Calculated properties

| Crystal | Space group | System | Theory | Remark | Result | measured |
|---|---|---|---|---|---|---|
| Al₃In₂N₅ | R3̄m, rhombohedral | under biaxial strain of -1.2% in the (0001) plane | LDA | - | orientationally averaged effective hole mass (harmonic average) 0.710 m0 | - |
| Hg₂STe | P3m1, trigonal | - | PET-OMat-S+D3(BJ) (machine-learned potential) | - | K0 44 GPa | - |
| In2Ga3AlAs6 | P3m1 | +0.5% biaxial strain in the (0001) plane | GGA-PBEsol | - | volume per atom 25 Å³/atom | - |
| CuO₆Ti₂Y | Pmn2₁, orthorhombic | - | GGA-PBEsol | - | orientationally averaged effective hole mass (harmonic average) 3.841 m0 | - |
| GeSi | R3̄m, rhombohedral | -1% uniaxial deformation along [112̄0] | GLLB-SC | - | computed band-gap energy 0.5 eV | Si0.5Ge0.5 (alloy, amorphous): optical gap 1.43 eV (film, hydrogenated a-Si,Ge:H, about 50 at.% Ge, magnetron sputtered, Tauc plot) |
| HgPtSe₂ | C2/m, monoclinic | - | PET-MAD-S 1.6 (machine-learned potential) | doubtful: it relaxed to a cell whose proportions differ from the given one's by over 8% | wavenumber of the lowest-lying optical phonon at the Brillouin zone centre (negative if imaginary) 50.89 cm-1 | - |
| orthorhombic Ba₂O₄Si | - | under biaxial strain of +1.5% in the (010) plane | HSE06@PBE | - | computed band-gap energy 6.6 eV | - |
| AsIn₃P₂ | P3m1, trigonal | - | LDA | - | cell parameter a 4.154 angstrom; lattice constant c 20.50 angstrom; density 5.219 g/cm^3; ⟨dNN⟩ 2.542 angstrom; distance from indium to the closest atom in its first coordination shell 2.526 angstrom; longest In bond length in the first coordination shell 2.610 angstrom | - |
| HgMg₂STe₂ | P3m1, trigonal | - | GGA-PBE | - | c33 65.99 GPa; c44 12.44 GPa; Poisson's ratio (Hill) 0.338; longitudinal acoustic velocity (polycrystalline average) 3.461 km s⁻¹; aggregate shear-wave velocity VS 1.712 km s⁻¹; Debye temperature derived from elastic moduli 181.8 K | - |
| NaCl-type BaSe | - | - | GGA-PBEsol | without LO-TO splitting | highest phonon wavenumber at q = 0 (without LO–TO splitting) 109 cm-1 | highest zone-centre phonon 100 cm⁻¹ (infrared reflection TO mode) |
| LaMnZn₂ | P4/mmm, tetragonal | - | SevenNet-l3i5 (machine-learned potential) | without LO-TO splitting | highest phonon wavenumber at q = 0 (without LO–TO splitting) 169 cm-1 | - |
| HfWO4 | Pmn21 | - | GGA-PBE | - | cell parameter a 3.035 angstrom; b 9.819 angstrom; lattice constant c 4.911 angstrom; density 9.675 g/cm^3; ⟨dNN⟩ 2.021 angstrom; distance from hafnium to the closest atom in its first coordination shell 2.051 angstrom | - |
| Co₆CuRuTa₄ | Cm, monoclinic | - | PET-OMat-S (machine-learned potential) | - | enthalpy of formation -0.2 eV atom⁻¹ | - |
| HgS | P6₃mc, hexagonal | under biaxial strain of +0.75% in the (0001) plane | GGA-PBEsol | - | wavenumber of the lowest-lying optical phonon at the Brillouin zone centre (negative if imaginary) 23.04 cm-1 | - |
| GeSi₃ | P3m1, trigonal | - | r²SCAN | without LO-TO splitting | highest phonon wavenumber at q = 0 (without LO–TO splitting) 498 cm-1 | Si0.75Ge0.25 (diamond-type random alloy, Fd-3m): highest zone-centre phonon 502 cm⁻¹ (film, 300 K, Raman scattering) |
| Bi | P4/nmm, tetragonal | pressurized to 2 GPa | MACE-MPA-0 (machine-learned potential) | - | volume per atom 33 Å³/atom | Bi (R-3m) at ambient pressure: volume 34.99 Å³/atom (4 K, diffraction) |
| Ga₂NNi₂ | P4/mmm, tetragonal | - | SevenNet-0 (machine-learned potential) | without LO-TO splitting | highest phonon wavenumber at q = 0 (without LO–TO splitting) 675 cm-1 | - |
| MoS₄Sn | P6̄m2, hexagonal | - | r²SCAN+D3(BJ) | - | enthalpy of formation -0.6 eV atom⁻¹ | - |
| Co₅NiTi₄ | P4/mmm, tetragonal | - | AM05 | - | computed band-gap energy 0.0 eV | - |
| GaInN₂ | Cm, monoclinic | +1% uniaxial deformation along [001] | GGA-PBEsol | - | cell parameter a 12.33 angstrom; b 3.336 angstrom; lattice constant c 8.092 angstrom; density 6.595 g/cm^3; ⟨dNN⟩ 2.012 angstrom; distance from gallium to the closest atom in its first coordination shell 1.918 angstrom | - |
| VO | I4/mmm | +1.8% shear strain between [110] and [001] | LDA | - | computed band-gap energy 0.0 eV | - |
| ReS₄W | - | 2D form | vdW-DF-cx | - | enthalpy of formation -0.7 eV atom⁻¹ | - |
| Ga₂MgSc₂ | P4/mbm, tetragonal | under biaxial strain of +1.5% in the (001) plane, other dimensions fixed | LDA | - | computed band-gap energy 0.0 eV | - |
| LaFeSi | P4/nmm | -1% uniaxial strain along [110] | GGA-PBEsol | - | average DOS within approximately ±0.2 eV of the Fermi level 0.900 states/eV per atom; E_strain 1.224 meV per atom; uniaxial normal stress (compression negative) -2.001 GPa | - |
| MoS₄W | P6̄m2, hexagonal | - | LDA | - | enthalpy of formation -1.2 eV atom⁻¹ | - |
| Cu2InGaSe4 | I-4 | +4.5% shear strain between [001] and [100] | HSE | doubtful: it includes the strain energy of another functional's geometry | E_strain 5.583 meV per atom | - |
| YInGa2O6 | P-3m1 | - | r²SCAN | without LO-TO splitting | highest phonon wavenumber at q = 0 (without LO–TO splitting) 700 cm-1 | - |
| Mo₃N₄W | C2/m, monoclinic | +3% uniaxial deformation along [010] | PET-OMat-S (machine-learned potential) | - | volume per atom 10 Å³/atom | - |
| Zr2SSe3 | - | sheet | r²SCAN | doubtful | orientationally averaged effective hole mass (harmonic average) 1.343 m0 | - |
| cubic MoO₆Sr₂Zn | - | under biaxial strain of +1.5% in the (110) plane | GGA-PBE | - | computed Eg (direct) 2.330 eV | - |
| LiZnNbO4 | P4122 | +1.6% uniaxial strain along [001] | PW91 | - | computed Eg (direct) 3.045 eV | - |
| PtAgIr3 | R3m | - | PET-OMAD-S (machine-learned potential) | - | K0 270 GPa | - |